| compound | space group | case | method | atomic volume [Å³/atom] | experiment |
|---|---|---|---|---|---|
| Ge4 Sb2 Te7 | R-3m, No. 166 | - | r2SCAN+D4 | 28.9 | - |
| AgTiO(PO4) | Pna21 | - | HSE | 13.1 | - |
| CsHgSbSe3 | Cmc21 | - | HSEsol | 31.4 | - |
| Au2 Cd1 Mg3 | P-3m1, No. 164 | - | r²SCAN | 18.5 | - |
| Cd2 Hg1 Te3 | Cc, No. 9 | - | r2SCAN+rVV10 | 34.7 | - |
| Ag2MgSiSe3S | Cm | - | r²SCAN | 24.2 | - |
| Zr3O | R32 | - | LDA | 17.0 | Zr3O (R-3c): volume = 17.83 Å³/atom (diffraction) |
| B2 O6 Sr3 | R-3c, No. 167 | - | r2SCAN+rVV10 | 13.3 | volume = 13.48 Å³/atom (diffraction) |
| Co1 Si2 Ta2 | C2/m, No. 12 | - | r²SCAN | 13.9 | - |
| In3 S6 Y1 | I4_1/amd, No. 141 | spin-unpolarized | r2SCAN+rVV10 | 24.4 | - |
| B2 Nb3 | P4/mbm, No. 127 | - | LDA | 12.2 | - |
| C4 Hf5 Ta1 | C2/m, No. 12 | - | LDA | 13.8 | - |